Computed values

| formula | space group | system | functional | remark | result | experimental value |
|---|---|---|---|---|---|---|
| trigonal Cu2Ga3 | P-3m1, No. 164 | uniaxially strained by +2.25% along [0001] | MGGAC | - | density of states within about 0.2 eV of the Fermi level 0.335 states/eV per atom | - |
| hexagonal C2HfSc | P6_3/mmc, No. 194 | - | r2SCAN+rVV10 | - | density of states within about 0.2 eV of the Fermi level 0.457 states/eV per atom | - |
| tetragonal CuMoTi | P4/nmm, No. 129 | ε_biax = +0.75% in the (100) plane | DFT (LDA) | - | density of states within about 0.2 eV of the Fermi level 0.546 states/eV per atom | - |
| monoclinic AlAu2Mg | Cm, No. 8 | - | DFT-HSE06 | - | density of states within about 0.2 eV of the Fermi level 0.193 states/eV per atom; mean Fermi velocity 11.97 10⁵ m/s | - |
| MgAl5 | P-6m2 | - | PBEsol+D3 | - | density of states within about 0.2 eV of the Fermi level 0.422 states/eV per atom | - |
| MoSi2-type AlAu2 | I4/mmm, No. 139 | ε_biax = +0.5% in the (001) plane | DFT-r2SCAN | - | density of states within about 0.2 eV of the Fermi level 0.230 states/eV per atom; mean Fermi velocity 12.16 10⁵ m/s; energy relative to the unstrained cell 0.393 meV/atom; mean in-plane stress, positive in tension 0.697 GPa | - |
| W4Si3Ge | C2/m | - | DFT (LDA) | - | density of states within about 0.2 eV of the Fermi level 0.590 states/eV per atom | - |
| monoclinic Ag5Pt2 | C2/m, No. 12 | - | DFT-HSE06 | - | density of states within about 0.2 eV of the Fermi level 0.222 states/eV per atom | - |
| SrCd4 | I4/mmm | on the lattice of SrIn4 | r2SCAN+rVV10 | - | density of states within about 0.2 eV of the Fermi level 0.560 states/eV per atom | - |
| cubic Au7V | Fm-3m, No. 225 | at the lattice parameters of VRh7 | r2SCAN+rVV10 | - | density of states within about 0.2 eV of the Fermi level 0.484 states/eV per atom; spin polarisation near the Fermi level 45.82 %; largest spin moment on one atom 2.665 μB | - |
| Sn5Ge3Si2 | R3m | - | mBEEF | - | density of states within about 0.2 eV of the Fermi level 0.097 states/eV per atom | - |
| monoclinic Ge4TaV | C2/m, No. 12 | - | DFT-HSE06 | - | density of states within about 0.2 eV of the Fermi level 0.284 states/eV per atom | - |
| BaAgN2 | P4/mmm | - | OFR2 | - | density of states within about 0.2 eV of the Fermi level 1.088 states/eV per atom; mean Fermi velocity 2.932 10⁵ m/s | - |
| monoclinic Al2PSb | C2/m, No. 12 | at the lattice parameters of Ga2PSb | DFT-HSE06 | - | density of states within about 0.2 eV of the Fermi level 0.318 states/eV per atom; mean Fermi velocity 10.00 10⁵ m/s | - |
| CaLu2Ru | P4/mmm | on the lattice of CaY2Ru | DFT-PBEsol | - | density of states within about 0.2 eV of the Fermi level 0.683 states/eV per atom; Drude plasma energy (mean over directions) 3.319 eV; Drude plasma energy (in the basal plane) 2.890 eV; Drude plasma energy (along c) 4.043 eV; resistivity times mean free path, ρλ (mean over directions) 21.60 10⁻¹⁶ Ω m²; resistivity times mean free path, ρλ (in the basal plane) 26.47 10⁻¹⁶ Ω m² | - |
| tetragonal NbO6SnSr2 | I4/m, No. 87 | - | SOGGA | - | density of states within about 0.2 eV of the Fermi level 0.192 states/eV per atom | - |
| orthorhombic As4SbY5 | Immm, No. 71 | - | DFT-HSE06 | - | density of states within about 0.2 eV of the Fermi level 0.072 states/eV per atom | - |
| cubic ZnSe (zinc(II) selenide) | Fm-3m, No. 225 | - | DFT-PBEsol | - | density of states within about 0.2 eV of the Fermi level 0.353 states/eV per atom; mean Fermi velocity 4.910 10⁵ m/s | - |
| D03 Fe3Ge | - | +2.4% uniaxial deformation along [111], cell otherwise fixed | WC | - | density of states within about 0.2 eV of the Fermi level 0.851 states/eV per atom; mean Fermi velocity 3.355 10⁵ m/s; spin polarisation near the Fermi level -32.85 %; largest spin moment on one atom 2.546 μB | unstrained Fe3Ge (Pm-3m): ordered moment 2.2 μB (for Fe, by magnetisation measurements) |
| rhombohedral Ag3BiInSn | R3, No. 146 | - | DFT-r2SCAN | doubtful | density of states within about 0.2 eV of the Fermi level 0.283 states/eV per atom | - |
| hexagonal Hf2N2Te | P6_3/mmc, No. 194 | - | rev-vdW-DF2 | - | density of states within about 0.2 eV of the Fermi level 0.102 states/eV per atom | - |
| cubic Se3TeZn4 | Pm-3m, No. 221 | - | AM05 | - | density of states within about 0.2 eV of the Fermi level 0.375 states/eV per atom | - |
| trigonal PtY3Zn2 | P-3m1, No. 164 | at the lattice parameters of Sc3PtZn2 | DFT-PBEsol | - | density of states within about 0.2 eV of the Fermi level 0.603 states/eV per atom; Drude plasma energy (mean over directions) 4.144 eV; Drude plasma energy (in the basal plane) 4.314 eV; Drude plasma energy (along c) 3.779 eV; resistivity times mean free path, ρλ (mean over directions) 12.92 10⁻¹⁶ Ω m²; resistivity times mean free path, ρλ (in the basal plane) 12.05 10⁻¹⁶ Ω m² | - |
| orthorhombic C4CaY | Cmmm, No. 65 | - | WC | - | density of states within about 0.2 eV of the Fermi level 0.151 states/eV per atom | - |